{"formula": "Zn2CdO3", "sg": "Cmc21", "case": "+3% biaxial strain in the (001) plane", "xc": "GGA-PBE", "maximum first-shell bond length around oxygen [Å]": 2.291, "strain perpendicular to the (001) plane [%]": -3.610}
{"formula": "orthorhombic W3MoSe6Te2", "sg": "Pmm2, orthorhombic", "xc": "LDA (VWN)", "calculated bandgap energy [eV]": 0.70}
{"formula": "triclinic SrV2P4O14", "sg": "P-1, triclinic", "xc": "PBE+U", "atomic volume [A^3/atom]": 13.0}
{"formula": "tetragonal barium disulfide (BaS2)", "sg": "I4/mmm, tetragonal", "xc": "r2SCAN+D3(BJ)", "atomic volume [A^3/atom]": 28.0, "observed": "BaS2 (C2/c): volume 29.04 Å³/atom (diffraction)"}
{"formula": "trigonal ordered ZnS0.5Se0.5", "sg": "P3m1, trigonal", "case": "+2% isotropic strain within the (0001) plane", "xc": "RPBE", "atomic volume [A^3/atom]": 23.4}
{"formula": "trigonal ordered Ga0.5Al0.5N", "sg": "P3m1, trigonal", "case": "-0.8% isotropic strain within the (0001) plane", "xc": "PET-OMAD-S (machine-learned potential)", "atomic volume [A^3/atom]": 10.8}
{"formula": "HfSn2S6", "case": "nanosheet", "xc": "GGA-PBE", "average distance from each atom to its closest neighbor [Å]": 2.575, "z_max − z_min of the atomic positions [Å]": 2.955, "a-axis lattice constant [Å]": 3.675, "unit cell dimension b [Å]": 19.25, "mean distance between the hafnium site and the 6 closest atoms [Å]": 2.575}
{"formula": "orthorhombic CoPdF4", "sg": "Cmmm, orthorhombic", "case": "in the unit cell of CoNiF4", "xc": "GGA-PBE", "net magnetic moment μ [Bohr magnetons per atom]": 0.19}
{"formula": "Ni2In-type dicobalt germanide", "xc": "GGA-PBEsol", "E_f [eV per atom]": -0.15}
{"formula": "211 MAX phase vanadium aluminum carbide", "case": "uniaxial strain ε = +3% along [0001]", "xc": "LDA", "atomic volume [A^3/atom]": 11.7}
{"formula": "tin monoxide (SnO)", "case": "nanosheet, -0.5% uniaxial strain along the shortest lattice vector", "xc": "r²SCAN", "electron affinity χ [eV]": 2.36}
{"formula": "Cu2CoSnSe4", "sg": "Fmm2", "case": "+1.5% shear strain between [100] and [010]", "xc": "PET-OMat-S (machine-learned potential)", "energy relative to the unstrained structure [meV per atom]": 0.238, "shearing stress (τ) [GPa]": 0.209}
{"formula": "Li2CuO2", "sg": "C2/c", "xc": "PBE+D3(BJ)", "net magnetic moment μ [Bohr magnetons per atom]": 0.20, "observed": "Li2CuO2 (Immm): saturation moment per atom 0.198 μB (single crystal, in a saturating field, 1.45 K, pulsed-field magnetization to 60 T)"}
{"formula": "monoclinic ordered Sc0.75In0.25N", "sg": "C2/m, monoclinic", "case": "uniaxial strain ε = -0.75% along [001]", "xc": "GGA-PBE", "directional harmonic mean hole mass ⟨1/m_h*⟩⁻¹ [m_e]": 0.528, "energy relative to the unstrained structure [meV per atom]": 0.704, "uniaxial stress (+ tensile, − compressive) [GPa]": -2.538}
{"formula": "monoclinic MnGaSe2I", "sg": "P2/m, monoclinic", "xc": "GGA-PBE", "calculated bandgap energy [eV]": 0.36}
{"formula": "trigonal Sn2SbAuTe5", "sg": "P3m1, trigonal", "xc": "GGA-PBEsol", "DOS near E_F (about ±0.2 eV) [states/eV per atom]": 0.526}
{"formula": "tetragonal NaTlSn2As4", "sg": "I-4, tetragonal", "case": "at a pressure of 3 GPa", "xc": "GGA-PBE", "calculated bandgap energy [eV]": 0.00}
{"formula": "cubic KHgCl3", "sg": "Pm-3m, cubic", "xc": "r²SCAN", "DOS near E_F (about ±0.2 eV) [states/eV per atom]": 0.036}
{"formula": "orthorhombic Pd4Co2Si3", "sg": "Amm2, orthorhombic", "case": "nonmagnetic calculation", "xc": "GGA-PBE", "DOS near E_F (about ±0.2 eV) [states/eV per atom]": 0.683, "energy difference ΔE relative to the calculation started from ferromagnetic (FM) order [meV per Co atom]": 11.20}
{"formula": "Rb2PtI6", "sg": "Fm-3m", "case": "+3% biaxial strain in the (001) plane", "xc": "PET-MAD-S 1.6+D3(BJ) (machine-learned potential)", "remark": "without LO-TO splitting", "highest Γ-point phonon frequency [cm⁻¹]": 186}
{"formula": "fluorite-type strontium fluoride", "case": "-1.2% isotropic strain within the (110) plane", "xc": "PBE+D3(BJ)", "energy relative to the unstrained structure [meV per atom]": 1.792, "average in-plane normal stress (+ tensile, − compressive) [GPa]": -1.458}
{"formula": "rhombohedral ordered Sn0.9Si0.1", "sg": "R3m, rhombohedral", "xc": "PET-OMAD-S (machine-learned potential)", "wavenumber of the lowest-lying optical phonon at the Brillouin zone centre (negative if imaginary) [cm⁻¹]": 23.34}
{"formula": "1T-chromium ditelluride", "xc": "MACE-MPA-0 (machine-learned potential)", "remark": "doubtful: it includes the strain energy of another functional's geometry", "E_f [eV per atom]": -0.21}
{"formula": "AgCuAl2", "sg": "P2/m", "case": "-2.4% biaxial strain in the (001) plane", "xc": "PET-OMAD-S (machine-learned potential)", "atomic volume [A^3/atom]": 14.4}